| Compound | Space group | Case | Functional | Result | experimental value |
|---|---|---|---|---|---|
| AlW6O15F6 | R-3 | - | r2SCAN, for the best-conducting or the mean polarisation | lowest plasmon energy for the electric field along the most conductive direction or averaged over directions 2.16 eV | - |
| AuP3Si2 | Imm2 | - | HSEsol | crystallographic density D_x 5.12 g cm⁻³; E_compound − E_competing phases 23 meV/atom | - |
| CdCu2SiTe4 | I-4 | - | hybrid DFT (HSE06) | calculated energy band gap 1.20 eV | - |
| CaPb4Se5 | I4/m | temperature: 600, bands: hse06, carriers: holes, doping: 19 | strained cells' levels (r2SCAN, without spin-orbit coupling) | DP constant for holes 2.1 eV | - |
| Ga2O5Ti | Pnma | - | DFT (r2SCAN) | heat of formation -2.47 eV/atom | - |
| tin(II) oxide | P2_12_12_1 | - | DFT (r2SCAN) | crystallographic density D_x 5.69 g cm⁻³; E_compound − E_competing phases 111 meV/atom; cohesive energy E_c 4.34 eV/atom | SnO (P4/nmm): cohesive energy 4.3 eV per atom (heat of atomization of crystalline solid); SnO (tetragonal, P4/nmm): density 6.446 g/cm³ |
| Ru3OsSi4 | Im-3m | - | DFT (PBEsol) | modulus of elasticity in shear 123 GPa; Young modulus 323 GPa | - |
| AuCu2 | Cmmm | start: PBEsol | G0W0 from PBEsol | τ_e at 2 eV (G₀W₀, PBEsol starting point) 15.1 fs; hot-electron inelastic scattering length at 2 eV by G0W0 starting from PBEsol 19.6 nm; τ_h at 2 eV (G₀W₀, PBEsol starting point) 15.4 fs; hole inelastic mean free path at 2 eV (G0W0 on top of PBEsol) 2.5 nm; hot-electron inelastic scattering length at 5 eV by G0W0 starting from PBEsol 3.8 nm | - |
| Cu2GaSr | R-3m | - | DFT (r2SCAN) | logarithmic average phonon frequency ω_log in r2SCAN 10.2 meV; clean-limit London penetration depth (r2SCAN) 41 nm; intrinsic coherence length ξ_0 from r²SCAN 1794 nm; r2SCAN product λ⟨ω²⟩ of EPC constant and mean square phonon frequency 70 meV² | - |
| SrBi2Nb8O8F32 | P2 | - | r2SCANh | heat of formation -3.21 eV/atom | - |
| Ba3GeO | P6_3/m | - | HSEsol | static dielectric constant ε_0 32.0 | - |
| PtZn3 | Pm-3m | - | r2SCAN, from the optical spectrum | Drude plasma frequency 8.60 eV | - |
| delafossite CuInO2 | R-3m | (01-12) surface | r2SCAN+U | IP 5.34 eV | - |
| tetragonal germanium monophosphide | - | - | DFT (r2SCAN) | heat of formation 0.08 eV/atom | GeP (C2/m): formation enthalpy -21 kJ/mol (298.15 K) |
| Chevrel-phase Mo6S8Th | - | gap: G0W0, wavelength: 589, thickness: 100 | an independent-particle absorption spectrum (r2SCAN, shifted to G0W0's gap) | calculated optical absorption edge minus bandgap 0.21 eV; refractive index n (λ = 589 nm) 4.78; optical anisotropy Δn (589 nm) 0.077 | - |
| silver metatitanate | P6_3cm | - | r2SCAN+U | volume per atom 13.4 Å^3/atom | Ag2TiO3 (C2/c): volume 13.18 Å³/atom (diffraction) |
| B4Sc3Si2 | P-62m | - | r2SCAN+rVV10 | magnetization M 0.00 μB per atom | - |
| Hf2N3Sr | Immm | - | r2SCAN, from the optical spectrum | Drude plasma frequency 4.97 eV | - |
| BrHMg | C2/m | temperature: 300 | Boltzmann equation in PET-MAD, on a structure that the potential relaxed and DFT didn't | relative weight of the Wigner coherence term in κ_lat at 300 K (BTE with an ML interatomic potential) 3.00 %; 4ph share of the total scattering rate of heat-carrying phonons at 300 K (phonon BTE with an ML potential) 5.0 %; cutoff MFP giving half of the total lattice thermal conductivity at 300 K by the BTE with a machine-learned force field 24.7 nm; lattice thermal conductivity κ_a at 300 K (Boltzmann transport, ML potential) 5.01 W/(m K); κ_lat along the b axis at 300 K from the phonon Boltzmann equation with a machine-learned potential 6.44 W/(m K); κ_L,c(300 K) from MLIP + phonon BTE 1.29 W/(m K) | - |
| LaInN2 | I-42d | - | DFT (r2SCAN) | volume per atom 18.5 Å^3/atom | - |
| Co4Fe2HfMn | P4/mmm | - | DFT (PBEsol) | phonon-limited resistivity along the most conductive direction at 300 K 9.89 μΩ·cm; mean current spin polarization ⟨P⟩ (e-ph scattering only) 56 %; absolute value of the average spin polarisation of the phonon-limited current 56 %; max. current spin polarization P_max over all directions (e–ph scattering only) 57 % | - |
| Sc3Ru3RhSn | R-3m | - | Meep, on r2SCAN | wire grid polarizer contrast ratio at 365 nm 48.8 dB; wire grid polarizer transmission (365 nm) 60 % | - |
| As2Be8GeSe7Si2 | P-4m2 | - | DFT (r2SCAN) | modulus of elasticity in shear 58 GPa; Young modulus 140 GPa | - |
| CuGdMnNi3 | R3m | - | DFT (r2SCAN) | volume per atom 14.0 Å^3/atom | - |